Crystal & Symmetry & Case & Theory & Remark & Result & experiment \\
\hline
BaSn(PO4)2 & C2/m & window: 120 400 & LDA & - & strongest Raman line between 120 and 400 cm⁻¹ 362 cm⁻¹; scattering efficiency of the strongest Raman line between 120 and 400 cm⁻¹ 106.9 10⁻⁹ per cm and steradian; scattering efficiency of all the Raman lines between 120 and 400 cm⁻¹, longitudinal ones aside 144.4 10⁻⁹ per cm and steradian; share of the strongest Raman line between 120 and 400 cm⁻¹ in the spectrum's area 36 %; highest vibration at Γ, without the longitudinal shift 1182 cm⁻¹ & - \\
rhombohedral Ca₂YNbO₆ & R3, #146 & window: 120 400 & PBEsol & - & strongest Raman line between 120 and 400 cm⁻¹ 206 cm⁻¹; scattering efficiency of the strongest Raman line between 120 and 400 cm⁻¹ 101.0 10⁻⁹ per cm and steradian; scattering efficiency of all the Raman lines between 120 and 400 cm⁻¹, longitudinal ones aside 425.7 10⁻⁹ per cm and steradian; share of the strongest Raman line between 120 and 400 cm⁻¹ in the spectrum's area 13 %; highest vibration at Γ, without the longitudinal shift 752 cm⁻¹ & - \\
Cs2MgBr4 & Pnma & window: 120 400 & r2SCAN & - & strongest Raman line between 120 and 400 cm⁻¹ 165 cm⁻¹; scattering efficiency of the strongest Raman line between 120 and 400 cm⁻¹ 50.3 10⁻⁹ per cm and steradian; scattering efficiency of all the Raman lines between 120 and 400 cm⁻¹, longitudinal ones aside 53.0 10⁻⁹ per cm and steradian; share of the strongest Raman line between 120 and 400 cm⁻¹ in the spectrum's area 49 %; highest vibration at Γ, without the longitudinal shift 328 cm⁻¹ & - \\
K2B12H3I9 & R3 & window: 120 400 & r2SCAN & - & strongest Raman line between 120 and 400 cm⁻¹ 143 cm⁻¹; scattering efficiency of the strongest Raman line between 120 and 400 cm⁻¹ 158.5 10⁻⁹ per cm and steradian; scattering efficiency of all the Raman lines between 120 and 400 cm⁻¹, longitudinal ones aside 372.7 10⁻⁹ per cm and steradian; share of the strongest Raman line between 120 and 400 cm⁻¹ in the spectrum's area 19 %; highest vibration at Γ, without the longitudinal shift 2667 cm⁻¹ & - \\
monoclinic titanyl sulfate & P2₁/c, #14 & window: 120 400 & r2SCAN+rVV10 & - & strongest Raman line between 120 and 400 cm⁻¹ 290 cm⁻¹; scattering efficiency of the strongest Raman line between 120 and 400 cm⁻¹ 642.7 10⁻⁹ per cm and steradian; scattering efficiency of all the Raman lines between 120 and 400 cm⁻¹, longitudinal ones aside 1513.9 10⁻⁹ per cm and steradian; share of the strongest Raman line between 120 and 400 cm⁻¹ in the spectrum's area 11 %; highest vibration at Γ, without the longitudinal shift 1219 cm⁻¹ & - \\
schafarzikite-type MgSb₂O₄ & - & window: 120 400 & r2SCAN & - & strongest Raman line between 120 and 400 cm⁻¹ 299 cm⁻¹; scattering efficiency of the strongest Raman line between 120 and 400 cm⁻¹ 359.6 10⁻⁹ per cm and steradian; scattering efficiency of all the Raman lines between 120 and 400 cm⁻¹, longitudinal ones aside 854.3 10⁻⁹ per cm and steradian; share of the strongest Raman line between 120 and 400 cm⁻¹ in the spectrum's area 22 %; highest vibration at Γ, without the longitudinal shift 751 cm⁻¹ & - \\
tetragonal Cs₅(N₃)Cl₄ & P4/mmm, #123 & - & r2SCAN+rVV10 & with a line 84% as strong at 165 cm⁻¹ & strongest Raman line between 120 and 400 cm⁻¹ 158 cm⁻¹ & - \\
trigonal CdAlBr₄ & P3̄, #147 & window: 120 400 & LDA & - & strongest Raman line between 120 and 400 cm⁻¹ 204 cm⁻¹; scattering efficiency of the strongest Raman line between 120 and 400 cm⁻¹ 243.4 10⁻⁹ per cm and steradian; scattering efficiency of all the Raman lines between 120 and 400 cm⁻¹, longitudinal ones aside 343.7 10⁻⁹ per cm and steradian; share of the strongest Raman line between 120 and 400 cm⁻¹ in the spectrum's area 13 %; highest vibration at Γ, without the longitudinal shift 441 cm⁻¹ & - \\
CsBS2 & R-3c & window: 120 400 & r2SCAN & - & strongest Raman line between 120 and 400 cm⁻¹ 311 cm⁻¹; scattering efficiency of the strongest Raman line between 120 and 400 cm⁻¹ 77.5 10⁻⁹ per cm and steradian; scattering efficiency of all the Raman lines between 120 and 400 cm⁻¹, longitudinal ones aside 146.9 10⁻⁹ per cm and steradian; share of the strongest Raman line between 120 and 400 cm⁻¹ in the spectrum's area 10 %; highest vibration at Γ, without the longitudinal shift 938 cm⁻¹ & - \\
tetragonal magnesium orthotitanate & - & window: 120 400 & r2SCAN+rVV10 & - & strongest Raman line between 120 and 400 cm⁻¹ 296 cm⁻¹; scattering efficiency of the strongest Raman line between 120 and 400 cm⁻¹ 61.6 10⁻⁹ per cm and steradian; scattering efficiency of all the Raman lines between 120 and 400 cm⁻¹, longitudinal ones aside 240.2 10⁻⁹ per cm and steradian; share of the strongest Raman line between 120 and 400 cm⁻¹ in the spectrum's area 13 %; highest vibration at Γ, without the longitudinal shift 733 cm⁻¹ & Mg2TiO4 (alloy, Fd-3m): highest zone-centre phonon 728 cm⁻¹ (Raman spectroscopy) \\
cubic lithium orthoniobate & I4̄3m, #217 & - & r2SCAN+rVV10 & with a line 88% as strong at 149 cm⁻¹ & strongest Raman line between 120 and 400 cm⁻¹ 342 cm⁻¹ & - \\
rhombohedral sodium yttrium oxide & R3̄m, #166 & window: 120 400 & PBEsol & - & strongest Raman line between 120 and 400 cm⁻¹ 363 cm⁻¹; scattering efficiency of the strongest Raman line between 120 and 400 cm⁻¹ 97.8 10⁻⁹ per cm and steradian; scattering efficiency of all the Raman lines between 120 and 400 cm⁻¹, longitudinal ones aside 97.8 10⁻⁹ per cm and steradian; share of the strongest Raman line between 120 and 400 cm⁻¹ in the spectrum's area 84 %; highest vibration at Γ, without the longitudinal shift 475 cm⁻¹ & - \\
Cs3In2Br9 & P63/mmc & window: 120 400 & r2SCAN+rVV10 & - & strongest Raman line between 120 and 400 cm⁻¹ 159 cm⁻¹; scattering efficiency of the strongest Raman line between 120 and 400 cm⁻¹ 337.7 10⁻⁹ per cm and steradian; scattering efficiency of all the Raman lines between 120 and 400 cm⁻¹, longitudinal ones aside 559.2 10⁻⁹ per cm and steradian; share of the strongest Raman line between 120 and 400 cm⁻¹ in the spectrum's area 32 %; highest vibration at Γ, without the longitudinal shift 215 cm⁻¹ & - \\
tetragonal KTh₂V₃O₁₂ & I4₁/a, #88 & window: 120 400 & r2SCAN & with a line 83% as strong at 335 cm⁻¹ & strongest Raman line between 120 and 400 cm⁻¹ 346 cm⁻¹ & - \\
rhombohedral KBiF₄ & R3̄m, #166 & window: 120 400 & PBEsol & - & strongest Raman line between 120 and 400 cm⁻¹ 159 cm⁻¹; scattering efficiency of the strongest Raman line between 120 and 400 cm⁻¹ 41.3 10⁻⁹ per cm and steradian; scattering efficiency of all the Raman lines between 120 and 400 cm⁻¹, longitudinal ones aside 74.4 10⁻⁹ per cm and steradian; share of the strongest Raman line between 120 and 400 cm⁻¹ in the spectrum's area 33 %; highest vibration at Γ, without the longitudinal shift 420 cm⁻¹ & - \\
orthorhombic SnCl₂·H₂O & P2₁2₁2₁, #19 & - & r2SCAN+rVV10 & with a line 97% as strong at 125 cm⁻¹ & strongest Raman line between 120 and 400 cm⁻¹ 220 cm⁻¹ & - \\